DFT results

BiSbTe3, sheet, -3% biaxial strain in its plane
functional: PBEsol+D3
remark: doubtful
ionization energy: 4.76 eV

WMoC (space group I-4m2), +0.8% uniaxial strain along [110]
functional: PBEsol
a: 4.284 angstrom
length of lattice vector c: 7.976 angstrom
crystal density: 13.24 g/cc
mean nearest-neighbour distance: 2.068 angstrom
minimum first-shell coordination distance d_min of W: 2.052 angstrom
longest center-to-vertex distance in the W coordination polyhedron: 2.143 angstrom

CuPt7 (space group Fm-3m), +1% uniaxial strain along [110]
functional: PET-OMAD-S (machine-learned potential)
energy relative to the unstrained structure: 0.838 meV atom⁻¹
stress along the uniaxial loading direction (positive for tension): 1.728 GPa

Mn3ZnF8 (space group P-42m)
functional: PBEsol
highest spin magnetic moment among all atomic sites: 4.466 μ_B

V2Pt3SSe9 (space group P3m1)
functional: PBE+D3(BJ)
density of states within about 0.4 eV of the Fermi energy: 0.476 states/eV per atom
spin polarization near the Fermi level: 63.75 %
highest spin magnetic moment among all atomic sites: 1.454 μ_B

MgScSe2I (space group I-4m2), at 4.5 GPa
functional: r2SCAN
computed energy band gap: 2.24 eV

SnSi3Ge4 (space group P-4m2)
functional: r2SCAN
harmonic mean of the directional hole effective masses: 0.125 m_0

NbWO4 (space group Cmmm), under biaxial strain of +3.6% in the (001) plane, other dimensions fixed
functional: PBE
computed energy band gap: 0.00 eV

SnSi4Ge5 (space group Cm), -3% uniaxial strain along [001], other dimensions held
functional: HSE06@PBE
computed energy band gap: 0.74 eV

HgBeS2 (space group P63mc)
functional: PBEsol
stiffness matrix element C33: 181.7 GPa
stiffness matrix element C44: 27.51 GPa
Hill-averaged Poisson ratio: 0.318
vL (polycrystal): 4.283 km s⁻¹
transverse wave speed cT in a polycrystalline solid: 2.215 km s⁻¹
Debye temperature (elastic): 275.6 K

TaPtSi4 (space group Amm2)
functional: PBEsol
density of states within about 0.2 eV of the Fermi energy: 0.446 states/eV per atom

InGaO3 (space group R3c), -3% biaxial strain in the (0001) plane
functional: MACE-MPA-0 (machine-learned potential)
energy relative to the unstrained structure: 24.36 meV atom⁻¹
mean in-plane stress σ∥ (positive = tensile): -11.74 GPa

Zr3Ga2 (space group P4/mbm), biaxial ε∥ = +1.5%, (001) plane
functional: PBEsol
a: 7.375 angstrom
length of lattice vector c: 3.578 angstrom
crystal density: 7.050 g/cc
mean nearest-neighbour distance: 2.705 angstrom
minimum first-shell coordination distance d_min of Zr: 2.753 angstrom
longest center-to-vertex distance in the Zr coordination polyhedron: 3.252 angstrom
measured: unstrained Zr3Ga2 (P4/mbm): a = 7.349, c = 3.692 Å (diffraction)

KLaHf2O6 (space group P4/mmm)
functional: LDA
remark: doubtful: it includes the strain energy of another functional's geometry
formation energy from the elements: -3.60 eV atom⁻¹

Al2NP (space group R3m), [0001] axis strained uniaxially by -1.5%
functional: PET-OMat-S+D3(BJ) (machine-learned potential)
remark: without LO-TO splitting
highest optical phonon frequency at Γ: 662 cm⁻¹

InAlO3 (space group R3c), under biaxial strain of +1% in the (11-20) plane, other dimensions fixed
functional: HSE06@PBE
computed direct band gap: 3.936 eV

In2NP (space group P3m1), [1-100] axis strained uniaxially by +0.8%
functional: PBEsol
a: 3.838 angstrom
length of lattice vector c: 6.368 angstrom
crystal density: 5.648 g/cc
mean nearest-neighbour distance: 2.266 angstrom
minimum first-shell coordination distance d_min of P: 2.457 angstrom
longest center-to-vertex distance in the P coordination polyhedron: 2.550 angstrom

HfTi2NbSi4 (space group Pmmm), -2.4% biaxial strain in the (001) plane
functional: r2SCAN
density of states within about 0.2 eV of the Fermi energy: 0.524 states/eV per atom
energy relative to the unstrained structure: 9.525 meV atom⁻¹
mean in-plane stress σ∥ (positive = tensile): -3.982 GPa

Ti2Sn2S7Se (space group P3m1)
functional: PET-OMat-S+D3(BJ) (machine-learned potential)
formation energy from the elements: -0.91 eV atom⁻¹

hcp rhenium (space group P63/mmc), [1-100] axis strained uniaxially by +0.8%
functional: PBE
remark: doubtful
Fermi velocity averaged over the Fermi surface: 4.854 10⁵ m/s

Na7LiB4O10 (space group P1), biaxial ε∥ = -1%, (001) plane
functional: HSE06@PBE
computed direct band gap: 5.484 eV

Au2ZnSnTe4 (space group I-42m), shear strain of +2.25% between the [110] and [001] directions
functional: PBEsol
computed energy band gap: 0.00 eV

hafnium disulfide (space group Pa-3)
functional: PET-MAD-S 1.6 (machine-learned potential)
lowest ω_opt(Γ) (< 0 if imaginary): -54.83 cm⁻¹

SrLa2HfO6 (space group P21/c), +3.6% shear strain between [001] and [010]
functional: LDA
remark: doubtful
electron effective mass: 2.77 m_0

MgZnO2 (space group R-3m)
functional: PBEsol
remark: without LO-TO splitting
highest optical phonon frequency at Γ: 614 cm⁻¹

Pb2Bi2Te5 (space group Cm)
functional: PET-MAD-S 1.6 (machine-learned potential)
remark: without LO-TO splitting
highest optical phonon frequency at Γ: 118 cm⁻¹

AlCo3 (space group Pm-3m)
functional: PBE
V/N: 11.4 A^3/atom

ErYHgCd (space group F-43m)
functional: PET-OMat-S (machine-learned potential)
Voigt–Reuss–Hill shear modulus: 25.21 GPa
isotropic Young's modulus in the Voigt–Reuss–Hill (VRH) scheme: 66.27 GPa
stiffness matrix element C11: 78.68 GPa
stiffness matrix element C12: 49.74 GPa
stiffness matrix element C44: 36.57 GPa
Hill-averaged Poisson ratio: 0.314

zirconium silicon sulfide (space group P4/nmm), biaxial ε∥ = +0.8%, (110) plane
functional: r2SCAN
V/N: 17.3 A^3/atom
measured: unstrained ZrSiS (P4/nmm): volume = 16.86 Å³/atom (diffraction)

Ru2MoSi6 (space group I4/mmm)
functional: PBEsol
density of states within about 0.2 eV of the Fermi energy: 0.518 states/eV per atom

TaPtAs2Cl2 (space group Pm)
functional: PBE+D3(BJ)
crystal density: 7.984 g/cc
mean nearest-neighbour distance: 2.491 angstrom
a: 5.885 angstrom
lattice constant b: 3.111 angstrom
length of lattice vector c: 7.216 angstrom
lattice parameter β (conventional cell): 110.0 deg

In2AlP3 (space group P3m1)
functional: LDA
computed energy band gap: 1.20 eV